DFT results

Calculations on normal spinel Fe$_2$ZnO$_4$ with revPBE yield a formation energy per atom of -1.15 eV per atom. When it is measured, the formation enthalpy is -1179.1 kJ/mol (cubic, 298 K). With rVV10, we obtain for Cs$_2$W$_3$O$_{12}$Te (P6$_3$) a bulk modulus of 60 GPa. With rVV10, we obtain for L12 SnPd$_3$ a mean atomic volume of 16.9 Å3/atom. In the lab, it shows a volume of 15.61 Å³/atom (diffraction). Calculations on reedmergnerite (NaSi$_3$BO$_8$) with r²SCAN yield a formation energy per atom of -2.86 eV per atom. Calculations on V$_5$Ge$_3$ (I4/mcm) with revPBE+D3 yield an a-axis lattice constant of 9.400 Å and a unit-cell edge length c of 4.730 Å. In the lab, it shows a = 9.566, c = 4.841 Å (polycrystal, powder X-ray diffraction). With HSE06, corrected for spin-orbit coupling, we obtain for Ta$_3$N$_5$ (Cmcm) a calculated energy band gap of 2.28 eV. With HSE06, we obtain for SnBaS$_2$ (P2$_1$/c) a mean atomic volume of 29.6 Å3/atom. When SnBaS2 (P21/c) is measured, the volume is 28.57 Å³/atom (diffraction). With LAK, we obtain for rock-salt InTe a zone-centre transverse optical phonon frequency of 57.5 cm^-1. With revPBE+D3, we obtain for Ta$_2$MgO$_6$ (P4$_2$/mnm) (remark: of the electrons alone, at long wavelengths) an index of refraction of 2.24 and a birefringence of 0.102. Measurements on it find a refractive index of 2.18 (along c, direct focusing in a polarizing microscope). With rVV10, we obtain for Mn$_2$BiO$_5$ (Pbam) a bulk modulus of 146 GPa. Experiment gives Mn2BiO5 (Pbam) a bulk modulus of 138 GPa (synchrotron powder XRD in diamond anvil cell). Calculations on PdCs$_2$Se$_8$ (I4$_1$/acd) with vdW-DF-cx yield a mean atomic volume of 32.1 Å3/atom. Calculations on CsCl-type TlBr (Pm-3m) with MACE-MPA-0 (a learned potential that was trained on PBE), at its own relaxed structure and not DFT's yield a mean atomic volume of 34.0 Å3/atom. Experiment gives TlBr (Pm-3m) a volume of 31.52 Å³/atom (diffraction). With PBE+D3, we obtain for Hg$_3$AsS$_4$Br (P6$_3$mc) a mean atomic volume of 24.9 Å3/atom. Calculations on Pb2MnO4 (P-421c) with PBE yield a calculated minimum direct band gap of 1.46 eV. With PBEsol, we obtain for K$_2$B$_4$O$_7$ (P$\bar{1}$) an a-axis lattice constant of 6.487 Å, a b of 9.640 Å, a unit-cell edge length c of 10.407 Å, an interaxial angle alpha of 89.35 °, a β angle of 77.41 ° and a unit-cell parameter γ of 78.84 °. With BLYP, we obtain for SnGa$_2$GeS$_6$ (Fdd2) a formation energy per atom of -0.50 eV per atom.